| Crystal | Space group | Case | Theory | Remark | Result | experiment |
|---|---|---|---|---|---|---|
| Mg3Sb2 | P-3m1 | +1% biaxial strain in the (11-20) plane, other dimensions held | DFT-PBEsol | - | min. optical phonon freq. at Γ (imag. as negative) 72.96 1/cm | - |
| Sr2SnTiO6 | P4/mmm | - | MACE-MPA-0 (machine-learned potential) | - | V/N 13.0 A^3/atom | - |
| bismuth telluride | - | freestanding sheet | PBE+D3(BJ) | - | conduction band minimum below the vacuum level 4.31 eV | - |
| Mg₂SSe | P3m1 | [0001] axis strained uniaxially by -1% | r2SCAN+D3(BJ) | - | strain energy E_s 0.450 meV/atom; longitudinal stress in uniaxial tension (+) or compression (−) -0.550 GPa | - |
| perovskite potassium magnesium fluoride | Pm3̄m | [110] axis strained uniaxially by -1.5% | HSE06@PBE | - | computed band gap 9.58 eV | - |
| Cd6S3Se2Te | Cm | +0.5% uniaxial strain along [100] | DFT (LDA) | doubtful: the gap is so narrow that the bands may be inverted | electron effective mass m* 0.06 m₀ | - |
| CaSe₂ | I4/mmm | uniaxial [001] strain of +3%, laterally clamped | PET-MAD-S 1.6+D3(BJ) (machine-learned potential) | - | min. optical phonon freq. at Γ (imag. as negative) 33.28 1/cm | - |
| CaH2GeO4 | I-42d | at 6 GPa | DFT-r2SCAN | - | computed E_g^dir 5.253 eV | - |
| ZnCdSe₂ | R3m | (0001) in-plane biaxial strain of +1% | DFT-PBEsol | without LO-TO splitting | top zone-centre optical mode 209 1/cm | - |
| IrNi3Si4 | Pm | -2% biaxial strain in the (100) plane | MACE-MPA-0 (machine-learned potential) | - | V/N 12.5 A^3/atom | - |
| tungsten sulfoselenide | - | freestanding sheet, uniaxial ε = +1.5% along the shortest lattice translation | DFT-PBE | doubtful | VBM depth below vacuum 5.25 eV | - |
| MgZn3O4 | I-42m | -1.2% biaxial strain in the (001) plane | PBE0@PBE | - | computed band gap 3.84 eV | MgZn3O4 (alloy, P63mc): band gap 3.83 eV (film, optical absorption) |
| 2H-germanium | - | [112̄0] axis strained uniaxially by +1.6% | AM05 | - | V/N 23.4 A^3/atom | unstrained Ge (Fd-3m): volume 22.64 Å³/atom (298 K, diffraction) |
| rock-salt zinc selenide | - | - | PBE+D3(BJ) | without LO-TO splitting | top zone-centre optical mode 86 1/cm | ZnSe (zinc blende, F-43m): highest zone-centre phonon 205 cm⁻¹ (powder, 300 K, Raman scattering) |
| CoRh | P6̄m2 | - | DFT-PBE | - | V/N 12.9 A^3/atom | - |
| Sc₃BSn | Pm3̄m | keeping the Sc₃BPb lattice | PET-OMAD-S (machine-learned potential) | - | polycrystalline P-wave velocity 6.138 km s⁻¹; v_t (polycrystal) 3.866 km s⁻¹; Debye temperature derived from elastic moduli 468.1 K | - |
| wurtzite aluminum nitride | P6₃mc | [0001]–[11̄00] shear strain: +3.6% | RPBE+D4 | - | min. optical phonon freq. at Γ (imag. as negative) 233.0 1/cm; one-third of the trace of the high-frequency dielectric tensor 4.477 | unstrained AlN (P63mc): electronic permittivity 4.6 |
| Zr₃Si₃N₈ | P6̄ | - | PET-OMat-S (machine-learned potential) | - | elastic modulus C44 33.73 GPa; isotropic Poisson ratio (VRH) 0.368; polycrystalline P-wave velocity 6.673 km s⁻¹; v_t (polycrystal) 3.048 km s⁻¹; Debye temperature derived from elastic moduli 426.1 K | - |
| ZrLaNO₂ | Pmma | - | DFT-PBEsol | - | V/N 14.2 A^3/atom | - |
| Al3PAsSb | Imm2 | - | DFT-PBEsol | - | directionally averaged hole effective mass (harmonic mean) 0.242 m₀; shear modulus (VRH average) 36.59 GPa; modulus of elasticity (Hill average) 93.30 GPa; isotropic Poisson ratio (VRH) 0.275; Vickers hardness predicted by an empirical model 5.525 GPa | - |
| InAgLa₂Sb₄ | P4̄m2 | - | PET-OMAD-S (machine-learned potential) | doubtful: it relaxed to a cell whose proportions differ from the given one's by over 8% | V/N 26.1 A^3/atom | - |
| ScPb2NbO6 | Amm2 | -1.5% biaxial strain in the (001) plane | DFT-PBEsol | doubtful | electron effective mass m* 0.99 m₀ | - |
| Sb₂AlP₂As | P3m1 | - | DFT-PBEsol | doubtful: it relaxed to a cell whose proportions differ from the given one's by over 8% | formation enthalpy 0.06 eV per atom | - |
| boron nitride | Fmm2 | [010] axis strained uniaxially by -1% | GFN1-xTB (tight binding) | - | V/N 9.2 A^3/atom | unstrained BN (F-43m): volume 5.91 Å³/atom (diffraction) |
| Heusler Co₂FeSi | - | - | DFT-PBEsol | - | V/N 10.7 A^3/atom | - |
| Pd₃YN₂I₂ | Cc | (001) in-plane biaxial strain of -3% | vdW-DF-C09 | - | density of electronic states g(E) within roughly 0.4 eV on either side of the Fermi level 0.433 states/eV per atom | - |
| Ge₂SbGaTe₅ | P3m1 | P3m1 configuration, 30% heteroatomic pairs | DFT (LDA) | doubtful: it includes the strain energy of another functional's geometry | formation enthalpy -0.05 eV per atom | - |
| Zn₂CuO₃ | Cm | - | DFT-PBEsol | - | net spin moment 0.06 Bohr magnetons per atom | - |
| SnTiPb₂O₆ | Pmm2 | (001) in-plane biaxial strain of +0.75% | DFT-PBEsol | - | lattice constant a 4.028 Å; unit cell dimension b 7.995 Å; c 4.109 Å; volumetric mass density 8.495 g/cm³; ⟨d_NN⟩ 2.052 Å; minimum distance from Ti to its nearest neighbors 1.775 Å | - |
| BiNbO4 | Cmmm | - | DFT-PBE | - | min. optical phonon freq. at Γ (imag. as negative) -205.5 1/cm | - |
| AlGaIn₂S₆ | R3 | - | DFT-PBE | doubtful: the result may have an error that comes from the set-up or the analysis | d_avg (S site to first-shell neighbours) 2.512 Å | - |
| WC-type vanadium nitride | - | [11̄00] axis strained uniaxially by +2% | SevenNet-l3i5 (machine-learned potential) | - | min. optical phonon freq. at Γ (imag. as negative) 443.5 1/cm | - |